Calculated properties

Compound & Space group & System & Theory & Remark & Result & measured \\
\hline
MgNi2Al & P63/mmc & - & LDA & - & softest optical mode frequency at q = 0 (negative if unstable) 113.3 1/cm & - \\
rhombohedral BiNi$_{2}$GaO$_{6}$ & R3 & - & PBEsol & - & C$_{13}$ 116.0 GPa; C$_{33}$ 183.2 GPa; C$_{44}$ 59.28 GPa; maximum atom-resolved spin moment 1.203 μ_B; isotropic Poisson ratio (VRH) 0.334; longitudinal sound speed in the polycrystalline material 5.616 km s⁻¹ & - \\
trigonal TiMoSi$_{2}$C$_{4}$ & P3m1 & - & PBEsol & - & formation energy from the elements 0.0 eV/atom & - \\
orthorhombic Mg$_{6}$Pd$_{2}$AlGa & Pmm2 & +1% strain applied along the [010] axis & LAK & - & N(E) within ~0.2 eV of E$_{F}$ 0.331 states/eV per atom & - \\
SnGeSe & P4/nmm & - & MGGAC & - & N(E) within ~0.2 eV of E$_{F}$ 0.279 states/eV per atom & - \\
tetragonal LaY$_{2}$Co$_{2}$B$_{2}$O$_{3}$ & I4/mmm & biaxial ε$_{∥}$ = +1%, (001) plane & r²SCAN & - & strain perpendicular to the (001) plane -0.850 % & - \\
InSnBi & I4mm & - & SCAN+rVV10 & doubtful: it relaxed to a cell whose proportions differ from the given one's by over 8% & formation energy from the elements 0.1 eV/atom & - \\
PdAu5Ni4 & Cmmm & - & HSEsol & - & calculated E$_{gap}$ 0.0 eV & - \\
tetragonal Al$_{2}$Ge$_{2}$O$_{7}$ & P4$_{3}$2$_{1}$2 & - & PBEsol & - & softest optical mode frequency at q = 0 (negative if unstable) -164.9 1/cm; ε$_{∞}$ (isotropic average) 3.579; n$_{avg}$ (long-wavelength limit, mean over directions) 1.892; optical birefringence (extraordinary minus ordinary) 0.017 & - \\
tetragonal Rb$_{2}$LaReN$_{4}$ & I$\bar{4}$ & - & PBEsol & - & effective mass of electrons 0.66 m_e & - \\
TaNbInB & P-3m1 & - & MACE-MPA-0 (machine-learned potential) & - & volume per atom 17 Å³/atom & - \\
rhombohedral Sn$_{2}$Si$_{5}$C$_{4}$Ge$_{3}$ & R3m & P = 1.5 GPa & TM & - & calculated E$_{gap}$ 0.0 eV & - \\
Pt3SSe3Te2 & Cm & - & r2SCAN+rVV10 & doubtful: it includes the strain energy of another functional's geometry & formation energy from the elements -0.4 eV/atom & - \\
hexagonal Mo$_{3}$Se$_{2}$Te$_{4}$ & P$\bar{6}$m2 & - & HSE12 & - & calculated lowest direct band-gap energy E$_{dir}$ 0.765 eV & - \\
tetragonal IrCoAl$_{2}$ & P4/mmm & biaxial ε$_{∥}$ = +1%, (001) plane & r²SCAN & - & volume per atom 13 Å³/atom & - \\
Nb2Ta2S7Te & Pm & - & HSE06+D3(BJ) & - & calculated E$_{gap}$ 0.0 eV & - \\
tetragonal Ta$_{2}$Au$_{3}$ & I4/mmm & - & r²SCAN & - & volume per atom 17 Å³/atom & - \\
Ruddlesden-Popper Ba$_{2}$SnO$_{4}$ & I4/mmm & +2% strain applied along the [110] axis & PET-OMAD-S (machine-learned potential) & - & volume per atom 16 Å³/atom & unstrained Ba2SnO4 (I4/mmm): volume 16.17 Å³/atom (diffraction) \\
trigonal AgCo$_{4}$Ni$_{3}$ & P3m1 & biaxial ε$_{∥}$ = -0.75%, (0001) plane & BEEF-vdW & - & magnetization M 1.1 μB per atom & - \\
K2NiF4-type Sr$_{2}$RuO$_{4}$ & - & - & r²SCAN & - & a 3.855 angstrom; cell length c 12.84 angstrom; ρ$_{calc}$ 5.926 g/cm3; average nearest-neighbor distance 2.119 angstrom; shortest O–X distance (X in the first shell) 1.927 angstrom; longest center-to-vertex distance in the O coordination polyhedron 2.082 angstrom & a = 3.87, c = 12.74 Å, density 5.911 g/cm³ (K2NiF4 type) \\
cubic Cs$_{2}$KMoCl$_{6}$ & Fm$\bar{3}$m & - & r²SCAN & - & maximum atom-resolved spin moment 2.496 μ_B; isotropic Poisson ratio (VRH) 0.290; longitudinal sound speed in the polycrystalline material 3.306 km s⁻¹; shear sound speed (polycrystalline) 1.799 km s⁻¹; Θ$_{D}$ (elastic) 188.6 K & - \\
orthorhombic ZrNb$_{2}$Ti$_{3}$Ge$_{2}$Si & Amm2 & biaxial ε$_{∥}$ = +2.4%, (010) plane & r²SCAN & - & a 3.747 angstrom; length of lattice vector b 11.79 angstrom; cell length c 7.044 angstrom; ρ$_{calc}$ 6.341 g/cm3; average nearest-neighbor distance 2.632 angstrom; shortest Ge–X distance (X in the first shell) 2.597 angstrom & - \\
cubic NbC & F$\bar{4}$3m & - & HISS & - & N(E) within ~0.2 eV of E$_{F}$ 0.293 states/eV per atom; average v$_{F}$ 8.142 10⁵ m/s; polycrystalline shear modulus in the Voigt-Reuss-Hill approximation 89.62 GPa; E$_{VRH}$ 238.6 GPa; total energy with respect to the NaCl-type structure 615.3 meV/atom; isotropic Poisson ratio (VRH) 0.331 & NbC (Fm-3m): Young's modulus 429 GPa (polycrystal, 300 K, nanoindentation), Poisson's ratio 0.22 (298 K); NbC (cubic, Fm-3m): shear modulus 200 GPa (293 K) \\
orthorhombic Hf$_{2}$ZrTaO$_{8}$ & Pmm2 & - & MACE-MPA-0 (machine-learned potential) & without LO-TO splitting & highest optical phonon frequency at Γ 925 1/cm & - \\
orthorhombic Pt$_{2}$FePd & Imm2 & - & PBEsol & - & N(E) within ~0.2 eV of E$_{F}$ 1.107 states/eV per atom; average v$_{F}$ 3.142 10⁵ m/s; electron spin polarization in an energy window around E$_{F}$ -19.94 %; maximum atom-resolved spin moment 3.151 μ_B & - \\
rhombohedral Sn$_{3}$PtS$_{7}$Te & R3m & - & HSE06 & - & a 7.568 angstrom; cell length c 17.57 angstrom; ρ$_{calc}$ 5.161 g/cm3; average nearest-neighbor distance 2.489 angstrom; shortest Sn–X distance (X in the first shell) 2.560 angstrom; longest center-to-vertex distance in the Sn coordination polyhedron 2.860 angstrom & - \\
hexagonal Co$_{3}$Cu & P6$_{3}$/mmc & - & PBEsol & - & magnetization M 1.3 μB per atom & - \\
triclinic Zn$_{2}$SnPbAs$_{2}$Sb$_{2}$ & P1 & - & PBEsol & - & volume per atom 29 Å³/atom & - \\
rhombohedral GaAl$_{6}$N$_{4}$As$_{3}$ & R3m & - & r²SCAN & - & calculated E$_{gap}$ 0.0 eV & - \\
rhombohedral CdS & R3m & P = 4.5 GPa & r²SCAN & - & reciprocal of the direction-averaged inverse hole effective mass 0.385 m_e & CdS (wurtzite, P63mc) at ambient pressure: hole mass 0.8 m_e \\
triclinic AlGa$_{3}$Ge$_{4}$O$_{14}$ & P1 & - & HSE06 & - & calculated E$_{gap}$ 4.9 eV & - \\
orthorhombic TiMoPtSi$_{3}$ & Amm2 & - & LDA & - & N(E) within ~0.2 eV of E$_{F}$ 0.582 states/eV per atom & - \\